{"compound": "Cd5OSe4", "space_group": "I-4m2", "method": "RS-DDH", "computed band-gap energy [eV]": 1.2}
{"compound": "intermetallic Pd₅Ag₃", "space_group": "Cmmm, no. 65", "system": "+1.6% uniaxial strain along [010], other dimensions held", "method": "HISS", "computed band-gap energy [eV]": 0.0}
{"compound": "Sr₃Al₂As₄ (strontium aluminum arsenide)", "space_group": "C2/c, no. 15", "system": "+0.75% biaxial strain in the (100) plane", "method": "LDA", "computed band-gap energy [eV]": 1.1}
{"compound": "CoNiGeSi₃", "space_group": "R3m, no. 160", "system": "+1.6% uniaxial strain along [0001], other dimensions held", "method": "LDA", "computed band-gap energy [eV]": 0.0}
{"compound": "Ti5Rh4Al", "space_group": "P4/mmm", "method": "SCAN+rVV10", "computed band-gap energy [eV]": 0.0}
{"compound": "β-PtO₂", "space_group": "Pnnm, no. 58", "method": "M08-SO", "computed band-gap energy [eV]": 5.0, "measured": "PtO2 (P-3m1): band gap 1.3 eV (film, optical)"}
{"compound": "orthorhombic BeSiN2", "space_group": "Pna21", "system": "+1.6% biaxial strain in the (001) plane, other dimensions held", "method": "HSE", "computed band-gap energy [eV]": 6.5}
{"compound": "Ba₂MgS₂Br₂", "space_group": "I4/mmm, no. 139", "system": "+2% biaxial strain in the (100) plane", "method": "LDA", "computed band-gap energy [eV]": 2.2}
{"compound": "In2Al2N3P", "space_group": "Pmm2", "system": "on the lattice of Ga2Al2N3P", "method": "HSE", "computed band-gap energy [eV]": 0.9}
{"compound": "zinc-blende ZnSe", "system": "+3% uniaxial strain along [001]", "method": "GW (G0W0@HSE06)", "computed band-gap energy [eV]": 2.8, "measured": "unstrained ZnSe (F-43m): band gap 2.6 eV (0 K)"}
{"compound": "stannite-type Cu₂ZnSnSe₄", "system": "+2% biaxial strain in the (110) plane, other dimensions held", "method": "HSE", "computed band-gap energy [eV]": 0.5, "measured": "unstrained Cu2ZnSnSe4 (tetragonal (kesterite or stannite), I-4): band gap 0.95 eV (300 K, spectroscopic ellipsometry)"}
{"compound": "LaYO₃ (lanthanum yttrium oxide)", "space_group": "P-3m1, no. 164", "system": "+2% uniaxial strain along [0001], other dimensions held", "method": "HSE", "computed band-gap energy [eV]": 5.5}
{"compound": "Sr5MgSe6", "space_group": "C2/m", "method": "GW (G0W0@r2SCAN)", "computed band-gap energy [eV]": 3.8}
{"compound": "Al3B3As4Sb2", "space_group": "P3m1", "method": "HSE", "computed band-gap energy [eV]": 0.0}
{"compound": "Cu₂ZnIn₂Se₂S₃", "space_group": "Cm, no. 8", "method": "SCAN+rVV10", "computed band-gap energy [eV]": 0.2}
{"compound": "SrGe2Se3", "space_group": "P-3m1", "method": "optB88-vdW", "computed band-gap energy [eV]": 1.0}
{"compound": "Ca2PdRh", "space_group": "Fm-3m", "method": "OFR2", "computed band-gap energy [eV]": 0.0}
{"compound": "BaSr₂CaTe₄ (barium strontium calcium telluride)", "space_group": "P2/m, no. 10", "method": "MN15", "computed band-gap energy [eV]": 3.4}
{"compound": "cubic SrTiO₃", "method": "HSE", "computed band-gap energy [eV]": 3.3, "measured": "band gap 3.2 eV (bulk)"}
{"compound": "Al₇As₂Sb₅", "space_group": "R3m, no. 160", "system": "+2% uniaxial strain along [11-20], other dimensions held", "method": "HSE", "computed band-gap energy [eV]": 1.0}
{"compound": "In₄NAs₂Sb", "space_group": "I-42m, no. 121", "system": "at 0.5 GPa", "method": "r2SCAN0", "computed band-gap energy [eV]": 0.7}
{"compound": "Sr₂Sc₂O₅ (strontium scandium oxide)", "space_group": "C2/m, no. 12", "method": "revM06", "computed band-gap energy [eV]": 6.8}
{"compound": "Y₂Co₂RhGe (yttrium cobalt rhodium germanide)", "space_group": "C2/m, no. 12", "method": "vdW-DF3-opt2", "computed band-gap energy [eV]": 0.0}
{"compound": "MgMnNi4Au2N2", "space_group": "I4/mmm", "method": "HSE", "remark": "not the ground state", "computed band-gap energy [eV]": 0.0}
{"compound": "ZrNbAl4", "space_group": "P6/mmm", "method": "mBEEF", "computed band-gap energy [eV]": 0.0}
{"compound": "CsAlTe₂ (cesium aluminum telluride)", "space_group": "C2, no. 5", "method": "LDA", "computed band-gap energy [eV]": 2.1}
{"compound": "AgHgInS₃ (silver mercury indium sulfide)", "space_group": "Cm, no. 8", "method": "r²SCAN", "computed band-gap energy [eV]": 0.2}
{"compound": "AsSeI", "space_group": "P3m1", "method": "HSE06+D3(BJ)", "computed band-gap energy [eV]": 1.7}
{"compound": "NaTl₃Br₄ (sodium thallium bromide)", "space_group": "Cmmm, no. 65", "system": "+2% uniaxial strain along [010]", "method": "HSE", "computed band-gap energy [eV]": 2.8}
{"compound": "CuNiO₂ (copper nickel oxide)", "space_group": "C2/m, no. 12", "system": "-0.5% biaxial strain in the (001) plane", "method": "HSE", "remark": "doubtful", "computed band-gap energy [eV]": 2.4, "measured": "CuNiO2 (phase not stated): band gap 2.4 eV (sol-gel film, grain size 115 nm)"}
{"compound": "half-Heusler ZrRhBi", "system": "+1% biaxial strain in the (001) plane", "method": "LDA", "computed band-gap energy [eV]": 0.9}
{"compound": "MgCd₃O₄ (magnesium cadmium oxide)", "space_group": "Cmmm, no. 65", "method": "LDA", "computed band-gap energy [eV]": 0.0}